Simulation summary

cotunnite-type tantalum oxide nitride was studied in HSE06 hybrid DFT, where its calculated min. direct gap equals 3.40 eV. Measurements on TaON (C2/m) find a smallest direct gap of 2.59 eV (powder, optical).
cubic perovskite lithium strontium hydride was studied in HSE06 hybrid DFT, where its calculated min. direct gap equals 3.94 eV.
Within DFT (PBEsol), lithium cesium tungstate (CsLiWO₄) in P31c is found to have a calculated min. direct gap of 4.89 eV.
Within HSE06 hybrid DFT, K₂CdZnP₂ in P-6m2 is found to have a calculated min. direct gap of 0.96 eV.
Within HSE06 hybrid DFT, LiZn2GaO4 in I-4 is found to have a calculated min. direct gap of 3.65 eV.
Within HSE06 hybrid DFT, TlAsTeO6 in P312 is found to have a calculated min. direct gap of 3.47 eV.
La₂SbO₂ in Cmce was studied in HSE06 hybrid DFT, where its calculated min. direct gap equals 1.34 eV.
Within HSE06 hybrid DFT, CaLa2TiO6 in R-3 is found to have a calculated min. direct gap of 5.02 eV.
Within HSE06 hybrid DFT, Cs₃Ir₂Br₉ in P-3m1 is found to have a calculated min. direct gap of 1.98 eV.
Within HSE06 hybrid DFT, niobium(IV) oxychloride (NbOCl₂) in C2 is found to have a calculated min. direct gap of 1.93 eV.
Within HSE06 hybrid DFT, orthorhombic caesium calcium iodide is found to have a calculated min. direct gap of 5.09 eV.
Sr₂CoNbO₆ in Fm-3m was studied in r2SCAN meta-GGA, where its calculated min. direct gap equals 1.57 eV.
Within HSE06 hybrid DFT, B1 caesium iodide is found to have a calculated min. direct gap of 4.98 eV. Experimentally, CsI (B2 (CsCl type), Pm-3m) has a band gap of 6.4 eV (at zero pressure).
Within HSE06 hybrid DFT, potassium pentafluorotellurate(IV) (KTeF₅) in Pnma is found to have a calculated min. direct gap of 7.00 eV and a calculated band gap in the presence of spin-orbit coupling of 6.81 eV.
TaNBr₂ in Imm2 was studied in HSE06 hybrid DFT, where its calculated min. direct gap equals 1.20 eV.
Within HSE06 hybrid DFT, AuPS4 in I-4 is found to have a calculated min. direct gap of 1.60 eV.
Within r2SCAN+rVV10, scandium oxide fluoride (ScOF) in Pbca is found to have a calculated min. direct gap of 5.17 eV.
Within HSE06 hybrid DFT, Sr₂Pb₂Ti₃O₁₀ in Fmm2 is found to have a calculated min. direct gap of 3.56 eV.
Y₂O₂BrCl in P4mm was studied in r2SCAN meta-GGA, where its calculated min. direct gap equals 5.29 eV.
Within HSE06 hybrid DFT, defect chalcopyrite HgAl₂S₄ is found to have a calculated min. direct gap of 3.24 eV.
AlB2N3 in P-62m was studied in r2SCAN+D4, where its calculated min. direct gap equals 3.22 eV.
LaYAl2O6 in R32 was studied in r2SCAN meta-GGA, where its calculated min. direct gap equals 5.09 eV.
Within HSE06 hybrid DFT, Ca₃LaBi₃ in R3c is found to have a calculated min. direct gap of 0.91 eV.
Within HSE06 hybrid DFT, monoclinic diarsenic tritelluride is found to have a calculated min. direct gap of 0.88 eV. Experimentally, it has a band gap of 0.43 eV.
ZnBeSe2 in I-42d was studied in HSE06 hybrid DFT, where its calculated min. direct gap equals 3.58 eV.
WSeBr in R3m was studied in HSE06 hybrid DFT, where its calculated min. direct gap equals 1.84 eV.
Li3TcO5 in P21/m was studied in HSE06 hybrid DFT, where its calculated min. direct gap equals 2.96 eV.
Within HSE06 hybrid DFT, C in Fd-3m is found to have a calculated min. direct gap of 6.99 eV. Measurements on C (Fd-3m) find a smallest direct gap of 7.3 eV (diamond, 298 K).
Within HSE06 hybrid DFT, CaPtH4 in I4/mcm is found to have a calculated min. direct gap of 3.62 eV.
rhombohedral germanium(II) telluride was studied in HSE06 hybrid DFT, where its calculated min. direct gap equals 0.95 eV.
Within HSE06 hybrid DFT, CsNO2 in Imm2 is found to have a calculated min. direct gap of 4.52 eV.
Within HSE06 hybrid DFT, Ra₂ZnP₂ in Ibam is found to have a calculated min. direct gap of 1.45 eV.